Simulation summary

formula	symmetry	functional	cell volume per atom [Å³ per atom]	observed
BaCoO2	P3121	vdW-DF2	18	volume 16.62 Å³/atom (diffraction)